Calculated properties

Formula, Space group, Case, Theory, Remark, Theoretical bandgap energy [eV], lab value
CuCsF6, R-3, "(10-10) biaxial strain, ε∥ = +1.5%, ε⊥ = 0", DD-RSH-CAM, -, 6.21, -
AuY4AsSe2, Cmmm, -, r2SCAN, -, 0.00, -
Ni2Pt3Fe4, C2/m, -, BEEF-vdW, -, 0.00, -
Hg4Pb4S7Se, P3m1, -, r2SCAN, doubtful: the gap is so narrow that the bands may be crossed or inverted, 0.14, -
Zr2Sn3SSe9, P3m1, +3% strain applied along the [11-20] axis, HSE06+D3, -, 0.90, -
Au2AlGaSe4, I-4, -, PBEsol, -, 0.00, -
TlHBr2, I4/mcm, sheared by +4.5% between the [110] and [001] axes, LDA, -, 2.42, -
Ta2Se, P4/nmm, -3% (001) biaxial strain, HSE06+D3(BJ), -, 0.00, "unstrained Ta2Se (P4/nmm): band gap = 0 eV (a metal, no gap)"
Y3MnAl3SiGe, P-6, spins alternating (10-10) planes, HISS, -, 0.00, -
Sn5STe4, R-3m, at 4 GPa, HSE06, -, 0.00, -
HgCd3Se4, Pmm2, -, r²SCANh, -, 1.05, -
AgNi5Se, P4/mmm, constrained to the Pd5AgSe lattice, HISS, -, 0.00, -
PbTe, P63/mmc, -, PBE0, -, 2.20, "PbTe (cubic): band gap = 0.32 eV (300 K, direct)"
MgSr3O4, Pm-3m, -, optB88-vdW, -, 2.04, -
CuAu5, P-62m, -, r2SCAN, -, 0.00, -
zinc oxide, -, +2.4% (10-10) biaxial strain, HSE06, -, 2.33, "unstrained ZnO (P63mc): band gap = 3.37 eV (powder, 10 K, photoluminescence)"
V3Pd2Pt, P4/mmm, +1.6% uniaxial strain along [110], HSE06, -, 0.00, -
Sc2O, P-3m1, -, HSE12s, -, 0.00, -
TiSiO4, I-4m2, -, AM05, -, 2.08, -
magnesium acetylide, P4_2/mnm, "(001) biaxial strain, ε∥ = +1.6%, ε⊥ = 0", DD-RSH-CAM, -, 4.87, -
Ge3Sb2Se3Te3, R3m, -, HSE06, -, 0.00, -
vacancy-ordered double perovskite Rb2SeBr6, -, -, DD-r²SCANH, -, 3.38, -
Cu3Pd5, P4/mmm, constrained to the Au5Cu3 lattice, HSEsol, -, 0.00, -
Ga2SbP, Pmc21, on the lattice of Ga2AsP, GW (G0W0 from HSE06), -, 1.18, -
H6SeSBr2, R3m, +0.5% (0001) biaxial strain, TASK, -, 5.58, -
In2NiLu, Cmcm, +2.4% (001) biaxial strain, PBEsol, -, 0.00, -
InLaCa2S4, P2/m, -, vdW-DF-C09, -, 0.00, -
CuNaS, Pnma, constrained to the AgCuS lattice, r2SCAN, -, 0.79, -
C16H22Br6F2Sb2Sn, P-1, -, rVV10, -, 1.52, -
FeIrCaP2, I-4m2, -, HSE06, -, 0.00, -
In2Al3AsP4, R3m, "+1.6% biaxial strain in the (0001) plane, other dimensions held", HSE06, -, 1.62, -
Ag3GeF7, R3m, -1.5% strain applied along the [11-20] axis, GW (G0W0 from HSE06), -, 3.96, -